niobium arsenide (NbAs) [I41md] / MS-B86bl / average volume per atom: 17 Å3/atom [observed: volume = 17.39 Å³/atom (diffraction)]
ZrAl3-type InPd3 [I4/mmm], +1% (100) biaxial strain / PET-MAD-S 1.6 (machine-learned potential) (remark: without LO-TO splitting) / highest optical phonon frequency at Γ: 192 cm-1
ordered Sc2As0.5Sb0.5Bi [P2/m] / r2SCAN+SOC / DOS within ~0.2 eV of EF: 0.184 states/eV per atom
Mg3Pt2In intermetallic [P4/mmm] / MACE-MPA-0 (machine-learned potential) / GH: 24.03 GPa / E_VRH: 64.45 GPa / C11: 94.93 GPa / C12: 52.08 GPa / C13: 60.04 GPa / C33: 75.86 GPa